## ClILiNa in R3m, rhombohedral, pressurized to 2 GPa
GGA-PBE results
mean atomic volume: 23.5 Å^3/atom

## I₂Li₄Se₂Sr in P4/mmm, tetragonal
MACE-MPA-0 (machine-learned potential) results
mean atomic volume: 29.0 Å^3/atom

## LiH in Fm-3m
DFT-LDA results
mean atomic volume: 7.7 Å^3/atom
measured: volume = 8.16 Å³/atom (diffraction)

## Cd₂Mg₂S₃Se in Cmmm, orthorhombic, (010) biaxial strain, ε = -1%
GGA-PBE results
mean atomic volume: 19.9 Å^3/atom

## BaO₆PbSn₂ in Pmm2, orthorhombic
SevenNet-0 (machine-learned potential) results
mean atomic volume: 14.5 Å^3/atom

## O₄TiZr in P-4m2, tetragonal, pressurized to 10 GPa
TPSS results
mean atomic volume: 10.1 Å^3/atom

## 3R graphite (C), initial space group C2/m
rVV10 results
mean atomic volume: 8.9 Å^3/atom
measured: volume = 8.74 Å³/atom (diffraction)

## Hf4Si3Ge in P2/m
GGA-PBEsol results
mean atomic volume: 17.3 Å^3/atom

## Al₄AsSb₃ in Amm2, orthorhombic, (001) biaxial strain, ε = +1.6%
GGA-PBEsol results
mean atomic volume: 27.9 Å^3/atom

## Ge₂S₅Sc₂ in P-3m1, trigonal
DFT-LDA results
mean atomic volume: 19.4 Å^3/atom

## B2 AuMg in Pm-3m, cubic
PET-MAD-S 1.6 (machine-learned potential) results
mean atomic volume: 17.6 Å^3/atom
measured: volume = 17.31 Å³/atom (diffraction)

## wurtzite SiGe in P63mc, +1.2% biaxial strain in the (11-20) plane
LAK results
mean atomic volume: 22.4 Å^3/atom

## antifluorite K₂Te, pressurized to 1 GPa
r²SCAN+D3(BJ) results
mean atomic volume: 41.8 Å^3/atom
measured: K2Te (Fm-3m) at ambient pressure: volume = 45.15 Å³/atom (diffraction)

## AlN₇Sc₃Y₃ in Cm, monoclinic
r2SCAN meta-GGA results
mean atomic volume: 12.5 Å^3/atom

## wurtzite AgBr
r2SCAN meta-GGA results
mean atomic volume: 30.5 Å^3/atom
measured: AgBr (Fm-3m): volume = 24.07 Å³/atom (diffraction)

## AlInN₂ in P3m1, trigonal
GGA-PBE results
mean atomic volume: 13.2 Å^3/atom

## Sr2TiSnO6 in I4/m, -1.6% uniaxial strain along [100]
GGA-PBEsol results
mean atomic volume: 12.4 Å^3/atom

## Pb₄SSe₂Te in Cm, monoclinic, (100) biaxial strain, ε = -1.5%
GGA-PBEsol results
mean atomic volume: 28.5 Å^3/atom

## CGeSi₂ in P3m1, trigonal, (0001) biaxial strain, ε = -0.5%
GGA-PBEsol results
mean atomic volume: 15.0 Å^3/atom

## C₆Ta₅Zr in P-3m1, trigonal
PET-OMAD-S (machine-learned potential) results
mean atomic volume: 11.2 Å^3/atom

## HfSiO4 in P-3m1
MACE-MPA-0 (machine-learned potential) results
mean atomic volume: 22.9 Å^3/atom
measured: HfSiO4 (I41/amd): volume = 10.73 Å³/atom (diffraction)

## Al₂HfN₄W in P3m1, trigonal
r2SCAN meta-GGA results
mean atomic volume: 9.8 Å^3/atom

## Fe₂MnSn in P4/mmm, tetragonal
SevenNet-l3i5 (machine-learned potential) results
remark: doubtful: it relaxed to a cell whose proportions differ from the given one's by over 8%
mean atomic volume: 13.4 Å^3/atom

## BiO₃Sc in R3c, rhombohedral
PET-MAD-S 1.6 (machine-learned potential) results
mean atomic volume: 13.7 Å^3/atom
measured: BiO3Sc (C2): volume = 13.73 Å³/atom (diffraction)